Simulation summary

ScAl4GaN6 (P3m1) / DFT-LDA / c13 117.6 GPa / c33 338.2 GPa / c44 66.46 GPa
ScInN2 (R-3m) / DFT (PBE) / c13 88.90 GPa / c33 341.4 GPa / c44 75.92 GPa
Ti2Zn (I4/mmm), using the Hf2Zn cell parameters / DFT (PBE) / c13 32.47 GPa / c33 53.44 GPa / c44 65.39 GPa / direction-averaged Drude plasma frequency 3.251 eV / ωp (basal plane) 3.439 eV / c-axis unscreened plasma energy 2.837 eV
Ga2TeSe (P3m1) / PBE+D3(BJ) / c13 12.29 GPa / c33 34.82 GPa / c44 11.89 GPa
GeSi9 (I-4) / DFT (PBE) / c13 54.66 GPa / c33 148.8 GPa / c44 73.37 GPa / Poisson's ratio (Voigt–Reuss–Hill average) 0.212 / Vickers hardness (empirical model) 9.270 GPa / longitudinal wave speed cL in a polycrystal 8.023 km s⁻¹
TiSiO4 (P-3m1) / DFT (PBEsol) / c13 90.47 GPa / c33 215.3 GPa / c44 20.71 GPa
ZnSiN2 (R-3m) / PBE+D3(BJ) / c13 101.8 GPa / c33 534.5 GPa / c44 87.79 GPa / Poisson's ratio (Voigt–Reuss–Hill average) 0.257 / longitudinal wave speed cL in a polycrystal 8.822 km s⁻¹ / transverse sound velocity vt of the polycrystalline aggregate 5.045 km s⁻¹
TaMoC2 (P4/mmm) / DFT (PBEsol) / c13 159.4 GPa / c33 728.3 GPa / c44 155.7 GPa / Poisson's ratio (Voigt–Reuss–Hill average) 0.260 / longitudinal wave speed cL in a polycrystal 7.232 km s⁻¹ / transverse sound velocity vt of the polycrystalline aggregate 4.119 km s⁻¹
LiBiO3 (R-3) / DFT (PBEsol) / c13 17.44 GPa / c33 80.64 GPa / c44 6.37 GPa / Poisson's ratio (Voigt–Reuss–Hill average) 0.364
Al2AsSb (P-4m2) / DFT (PBE) / c13 40.85 GPa / c33 87.49 GPa / c44 42.19 GPa / Poisson's ratio (Voigt–Reuss–Hill average) 0.253 / Vickers hardness (empirical model) 5.058 GPa / longitudinal wave speed cL in a polycrystal 5.101 km s⁻¹
CaNaO2 (P4/mmm) / DFT (PBEsol) / c13 39.12 GPa / c33 168.7 GPa / c44 20.81 GPa / Poisson's ratio (Voigt–Reuss–Hill average) 0.315 / longitudinal wave speed cL in a polycrystal 6.583 km s⁻¹ / transverse sound velocity vt of the polycrystalline aggregate 3.424 km s⁻¹
NbW2 (I4/mmm) / DFT (PBE) / c13 168.3 GPa / c33 420.4 GPa / c44 104.2 GPa / Poisson's ratio (Voigt–Reuss–Hill average) 0.306 / longitudinal wave speed cL in a polycrystal 5.173 km s⁻¹ / transverse sound velocity vt of the polycrystalline aggregate 2.737 km s⁻¹
Ga3Al3PAs5 (P3m1), on the lattice of In3Al3PAs5 / DFT-LDA / c13 12.30 GPa / c33 109.3 GPa / c44 35.63 GPa / Poisson's ratio (Voigt–Reuss–Hill average) 0.159 / longitudinal wave speed cL in a polycrystal 4.992 km s⁻¹ / transverse sound velocity vt of the polycrystalline aggregate 3.179 km s⁻¹
InAlS3 (P6_3/mmc) / DFT (PBEsol) / c13 47.45 GPa / c33 162.3 GPa / c44 43.76 GPa
GaAl2AsSb2 (P3m1) / DFT-LDA / c13 30.86 GPa / c33 122.2 GPa / c44 31.71 GPa
WMoS2Se2 (P-6m2) / PBE+D3(BJ) / c13 12.09 GPa / c33 68.07 GPa / c44 22.74 GPa
SrSi2 (P-3m1) / DFT (PBE) / c13 29.72 GPa / c33 68.20 GPa / c44 41.85 GPa / direction-averaged Drude plasma frequency 3.072 eV / ωp (basal plane) 3.303 eV / c-axis unscreened plasma energy 2.548 eV
ScGa2AlS6 (R3) / DFT (PBEsol) / c13 60.16 GPa / c33 145.9 GPa / c44 27.93 GPa / Poisson's ratio (Voigt–Reuss–Hill average) 0.353 / longitudinal wave speed cL in a polycrystal 6.035 km s⁻¹ / transverse sound velocity vt of the polycrystalline aggregate 2.878 km s⁻¹
In3ScAl2N6 (P31m) / r2SCAN meta-GGA / c13 103.3 GPa / c33 279.9 GPa / c44 63.83 GPa / Poisson's ratio (Voigt–Reuss–Hill average) 0.313 / longitudinal wave speed cL in a polycrystal 6.866 km s⁻¹ / transverse sound velocity vt of the polycrystalline aggregate 3.584 km s⁻¹
Al4Te2SeS (P3m1) / PBE+D3(BJ) / c13 10.65 GPa / c33 35.87 GPa / c44 9.41 GPa / Poisson's ratio (Voigt–Reuss–Hill average) 0.248
LiLaAg2 (P4/mmm) / DFT (PBE) / c13 33.32 GPa / c33 47.00 GPa / c44 21.95 GPa / Poisson's ratio (Voigt–Reuss–Hill average) 0.329 / longitudinal wave speed cL in a polycrystal 3.089 km s⁻¹ / transverse sound velocity vt of the polycrystalline aggregate 1.560 km s⁻¹
AlB2-type MgB2 (P6/mmm) / DFT (PBEsol) / c13 33.47 GPa / c33 274.3 GPa / c44 79.98 GPa / Poisson's ratio (Voigt–Reuss–Hill average) 0.170 / longitudinal wave speed cL in a polycrystal 11.01 km s⁻¹ / transverse sound velocity vt of the polycrystalline aggregate 6.943 km s⁻¹ [measured: Poisson's ratio = 0.183 (ceramic, resonant ultrasound spectroscopy)]
BaCa2Sb2 (P-3m1) / DFT-LDA / c13 24.93 GPa / c33 43.10 GPa / c44 26.38 GPa
CdZnTe2 (P3m1) / DFT (PBE) / c13 23.41 GPa / c33 75.11 GPa / c44 13.74 GPa / Poisson's ratio (Voigt–Reuss–Hill average) 0.324 / longitudinal wave speed cL in a polycrystal 3.288 km s⁻¹ / transverse sound velocity vt of the polycrystalline aggregate 1.677 km s⁻¹
stishovite (SiO2) (P42/mnm), at 8 GPa / PBE+D3(BJ) / c13 200.2 GPa / c33 752.7 GPa / c44 256.0 GPa [measured: SiO2 (stishovite (rutile structure), P42/mnm) at ambient pressure: C33 = 776 GPa (298 K), C44 = 252 GPa (298 K); SiO2 (stishovite, P42/mnm) at ambient pressure: C13 = 204 GPa (Brillouin scattering)]
LiAsO2 (R-3m) / PBE+D3(BJ) / c13 48.10 GPa / c33 157.1 GPa / c44 45.07 GPa
PbLaAlO4 (I4mm) / DFT (PBEsol) / c13 120.0 GPa / c33 223.1 GPa / c44 46.75 GPa / Poisson's ratio (Voigt–Reuss–Hill average) 0.325 / longitudinal wave speed cL in a polycrystal 5.435 km s⁻¹ / transverse sound velocity vt of the polycrystalline aggregate 2.765 km s⁻¹
CsPbClBr2 (P4/mmm) / DFT-LDA / c13 8.22 GPa / c33 67.56 GPa / c44 4.31 GPa
ZrAlC2 (P4/mmm) / DFT (PBEsol) / c13 115.2 GPa / c33 331.4 GPa / c44 87.55 GPa / Poisson's ratio (Voigt–Reuss–Hill average) 0.270 / longitudinal wave speed cL in a polycrystal 8.160 km s⁻¹ / transverse sound velocity vt of the polycrystalline aggregate 4.579 km s⁻¹
YGaN2 (R-3m) / DFT (PBEsol) / c13 99.99 GPa / c33 344.6 GPa / c44 61.60 GPa / Poisson's ratio (Voigt–Reuss–Hill average) 0.388 / longitudinal wave speed cL in a polycrystal 6.124 km s⁻¹ / transverse sound velocity vt of the polycrystalline aggregate 2.621 km s⁻¹
Zn3SSeTe (P3m1) / DFT (PBE) / c13 30.71 GPa / c33 104.6 GPa / c44 22.69 GPa / Poisson's ratio (Voigt–Reuss–Hill average) 0.291 / longitudinal wave speed cL in a polycrystal 4.238 km s⁻¹ / transverse sound velocity vt of the polycrystalline aggregate 2.302 km s⁻¹
GaB2N2P (P3m1) / r2SCAN meta-GGA / c13 80.53 GPa / c33 546.6 GPa / c44 139.2 GPa / Poisson's ratio (Voigt–Reuss–Hill average) 0.270 / Vickers hardness (empirical model) 17.44 GPa / longitudinal wave speed cL in a polycrystal 9.280 km s⁻¹